Simulation summary

Compound & Symmetry & Case & observed & Functional & Remark & Result \\
\hline
monoclinic Ag$_{4}$SrBa$_{3}$S$_{6}$ & Cm & - & - & r2SCAN & - & calculated E$_{gap}$ 1.80 eV \\
KTaF6 & P42/mcm & - & - & SevenNet-0 (machine-learned potential) & - & ΔH$_{f}$ -3.25 eV per atom \\
gamma-CuTi & P4/nmm & +3% biaxial strain parallel to (110) & unstrained CuTi (P4/nmm): volume 14.22 Å³/atom (diffraction) & r2SCAN & - & average volume per atom 14.6 A^3/atom \\
Sc2Si4O11 & P-1 & - & - & r2SCAN+D3(BJ) & doubtful & harmonic mean of the directional hole effective masses 5.820 m₀ \\
tetragonal Al$_{3}$CuRu$_{2}$ & P4/mmm & - & - & optB86b-vdW & - & electronic density of states near the Fermi level (within about 0.4 eV) 0.394 states/eV per atom \\
orthorhombic LaMgNO & Pmc2$_{1}$ & - & - & MACE-MPA-0 (machine-learned potential) & without LO-TO splitting & maximum zone-center phonon frequency (no LO-TO splitting) 469 cm⁻¹ \\
orthorhombic Hf$_{2}$P$_{2}$TeSe & Imm2 & - & - & BEEF-vdW & - & wavenumber of the lowest-lying optical phonon at the Brillouin zone centre (negative if imaginary) 98.29 cm⁻¹ \\
orthorhombic Au$_{4}$Rh$_{3}$Pt$_{2}$ & Fmm2 & - & - & r2SCAN & - & average nearest-neighbor distance around Rh (CN = 12) 2.806 Å \\